LiC₁₂ (P6/mmm), nanosheet, 1L by PBE+D4 => electron work function 3.38 eV
Bi₃SbAs₂Se₃Te₆, nanosheet by GGA-PBEsol => mixing energy relative to isostructural BiSbSeTe₂ and BiAsSeTe₂ sheets 7.652 meV per atom
wurtzite SiGe (P63mc), (11-20) surface, 5.9 Å film, hydrogen-capped by DFT-LDA => E_vac − E_CBM 3.05 eV
Ru2CoNi3Al6 (Cmmm), neutral C interstitial, 36-atom cell by GGA-PBE => average DOS within approximately ±0.4 eV of the Fermi level 0.426 states/eV per atom
NbTaY₆O₁₄ (C2/m) by revPBE (remark: doubtful: it includes the strain energy of another functional's geometry) => ΔEf -3.21 eV per atom
Al3PAs2 (P3m1), (11-20) surface, 4.0 Å film by r²SCAN => E_vac − E_CBM 3.61 eV
ordered SnS₁.₅Se₀.₅ (Cm), nanosheet, 1L by PBE+D3(BJ) => cleavage energy 0.33 J/m2
ScSbSTe₂ (R3m), nanosheet, 1L by PBE+D3(BJ) => cleavage energy 0.65 J/m2
NiPtGeSi(110) (P4mm), 4.7 Å thick by GGA-PBE (remark: doubtful: it includes the strain energy of another functional's geometry) => surface formation energy 0.62 J/m2
sodium yttrium sulfide(112̄0) (R3̄m), 6.0 Å thick by HSE06@PBE => calculated Eg 2.88 eV; vs experiment: NaYS2 (R-3m): band gap = 4.01 eV (doped, band edge in photoluminescence excitation)
GaTe, neutral Te-on-Ga antisite (site 3 of 3) in a sheet, 36-atom cell by HSE03 => calculated ε(lowest unoccupied) − ε(highest occupied) 0.792 eV, net μ_spin per cell 1 Bohr magnetons, largest single-site spin moment (m_max) 0.200 Bohr magnetons
Bi4S3Se3 (Pm) by rVV10 => unit cell dimension a 11.49 Å, unit cell dimension b 4.136 Å, c lattice constant 11.69 Å